Calculated properties

Nowotny–Juza ZnLiN(110) surface, 10.4 Å film
functional: MS2
calculated Eg^dir: 0.525 eV
experimental value: bulk ZnLiN (F-43m): band gap 1.98 eV (photoacoustic spectroscopy)

Al₂BaTe₄(100) surface (I422, tetragonal), 16.9 Å film
functional: r2SCAN meta-GGA
IP: 5.6 eV

In₂SeS (Pmn2₁, orthorhombic)
functional: PET-OMat-S+D3(BJ) (machine-learned potential)
remark: doubtful: it relaxed to a cell whose proportions differ from the given one's by over 8%; without LO-TO splitting
highest phonon wavenumber at q = 0 (without LO–TO splitting): 284 cm-1

In₅Ag₄Au₃ (Cm, monoclinic)
functional: r2SCAN meta-GGA
average volume per atom: 20 Å³/atom

ZnMgF₄(100) surface (Cmmm, orthorhombic), 6.7 Å film
functional: SevenNet-0 (machine-learned potential)
surface energy per unit area: 0.4 J/m^2

1T-TiS₂, Tiᵢ× defect, 27-atom cell
functional: PBE+D3(BJ)
near-Fermi-level density of states (DOS, window half-width ≈ 0.4 eV): 0.399 states/eV per atom

ZnCdTe₂(11-20) surface (P3m1, trigonal), 11.3 Å film
functional: DFT (PBE)
IP: 5.3 eV

Si₂CGe (P-4m2, tetragonal), Si(Ge)× defect, under -1% of biaxial strain in the (001) plane (on the ordered crystal's own axes), 32-atom cell
functional: DFT (PBE)
average outward movement of the atoms coordinating the defect site: -0.037 Å
largest host-atom relaxation distance: 0.037 Å

SiSn(100) surface (Ama2, orthorhombic), 6.3 Å film, hydrogen-capped
functional: DFT (PBEsol)
calculated electronic band gap: 1.3 eV

Sn₃Cu₂Au(110) surface (C2/m, monoclinic), 8.2 Å film
functional: DFT (PBEsol)
work function Φ: 4.4 eV

Ba2OS (R-3m), (11-20) surface, 4.1 Å film
functional: DFT (PBEsol)
calculated electronic band gap: 2.3 eV

BiNbCl (P3m1, trigonal), isolated sheet, 1 layer
functional: PBE+D3(BJ)
near-Fermi-level density of states (DOS, window half-width ≈ 0.2 eV): 0.545 states/eV per atom